Q: What does r2SCAN give for CrPSe3 (#12)?
A: The average DOS within approximately ±0.2 eV of the Fermi level is 0.390 states/eV per atom, the spin polarisation of the electronic states near the Fermi level is 4.66 % and the largest local magnetic moment (spin contribution) is 3.033 μB.

Q: What does r2SCAN give for Ba4Cu2S5O (#12)?
A: The conduction-band effective mass is 0.34 m_0.

Task: estimate the LDA result for SrPd2B2 (#70).
Answer: average DOS within approximately ±0.2 eV of the Fermi level 0.446 states/eV per atom

Q: What does r2SCAN give for Rb2MnF6 (#186) (spins ferromagnetic)?
A: The lattice constant a is 5.898 Å, the c is 9.572 Å, the ρ_calc is 3.914 g/cm³ and the average nearest-neighbor distance is 2.068 Å.
Experimentally, Rb2MnF6 (P63mc) has a = 5.855, c = 9.503 Å (diffraction). Experimentally, Rb2MnF6 (hexagonal, K2MnF6 type, P63mc) has a density of 3.98 g/cm³ (X-ray density).

Q: What does HSE06 give for fergusonite YNbO4 (C2/c) (+2.25% shear strain between [100] and [010])?
A: The conduction-band effective mass is 1.28 m_0.

Task: estimate the rev-vdW-DF2 result for 1T-TaS2 (+2% uniaxial strain along [11-20]).
Answer: atomic volume 19.3 Å3/atom
Measurements on unstrained TaS2 (Fmm2) find a volume of 35.06 Å³/atom (diffraction).

Task: estimate the r²SCAN+rVV10 result for TaSn3S2Se6 (#10).
Answer: formation energy -0.56 eV per atom

Q: What does MACE-MPA-0+D3(BJ) (machine-learned potential) give for γ-glycine (C2H5NO2) (P31) (at 4 GPa)?
A: The atomic volume is 7.3 Å3/atom.
Experiment gives C2H5NO2 (P32) at ambient pressure a volume of 7.79 Å³/atom (173 K, diffraction).

Q: What does HSE06+D3 give for CH3F2NOS (#2) (+1% biaxial strain in the (100) plane)?
A: The lattice constant a is 5.103 Å, the unit-cell edge length b is 6.303 Å, the c is 7.080 Å, the ρ_calc is 1.828 g/cm³, the average nearest-neighbor distance is 1.302 Å and the smallest first-neighbour distance of nitrogen is 1.447 Å.
As measured, CH3F2NOS (P-1) has a = 5.22, b = 6.383, c = 7.041 Å (single crystal, 140 K, single-crystal X-ray diffraction, on the paper's own axes).

Q: What does HSEsol give for La2NiVO6 (#148) (remark: not the ground state)?
A: The calculated VBM–CBM gap is 2.62 eV.

Task: estimate the r²SCAN+D3(BJ) result for C9H8BrNS (#2) (at 0.5 GPa) (remark: doubtful: the cells may differ in a second way, such as a distortion that only some of them made, so their differences needn't come from the stated change).
Answer: conduction-band effective mass 2.00 m_0

Q: What does PBEsol+SOC give for TaCu (#221)?
A: The calculated VBM–CBM gap is 0.00 eV.

Task: estimate the PBEsol result for Cs3MoO3H3 (R3) (-1% uniaxial strain along [1-100]).
Answer: atomic volume 19.7 Å3/atom

Q: What does r2SCAN give for CsOsBr6 (#166)?
A: The formation energy is -0.86 eV per atom.

Q: What does PBEsol give for CsCl-type CoSi (Pm-3m) (+0.8% uniaxial strain along [001])?
A: The average DOS within approximately ±0.2 eV of the Fermi level is 0.882 states/eV per atom, the mean carrier speed at the Fermi energy is 2.495 10⁵ m/s, the spin polarisation of the electronic states near the Fermi level is -53.09 %, the largest local magnetic moment (spin contribution) is 0.470 μB, the energy relative to the unstrained structure is -0.539 meV/atom and the uniaxial stress (+ tensile, − compressive) is -1.159 GPa.

Q: What does RS-DDH give for Ag2HfCl6 (#148)?
A: The calculated VBM–CBM gap is 5.12 eV.

Q: What does M06-SX give for Cd6S5Te (#146) (at 4.5 GPa)?
A: The calculated lowest direct bandgap is 2.135 eV.

Q: What does AM05+SOC give for Ni2Ag3 (#139)?
A: The magnetization M is 0.19 μB/atom.

Q: What does M11 give for CuCd2GaS4 (#31) (remark: doubtful)?
A: The optical constant k at λ = 589 nm is 0.000.

Task: estimate the PBE0-1/3 result for YLuLa2O6 (#164).
Answer: calculated lowest direct bandgap 5.128 eV and median ħω of optical transitions 11.46 eV

Task: estimate the r2SCAN result for SrCuSn2Ge (#107).
Answer: calculated VBM–CBM gap 0.00 eV

Q: What does WC give for GePb8C (#160) (remark: doubtful: it includes the strain energy of another functional's geometry)?
A: The formation energy is 0.69 eV per atom.

Q: What does PBEsol give for Zr6CBi (#148)?
A: The formation energy is -0.36 eV per atom.

Task: estimate the PBEsol result for CoPtPdNi5 (#123) (+0.5% uniaxial strain along [110]).
Answer: magnetization M 0.71 μB/atom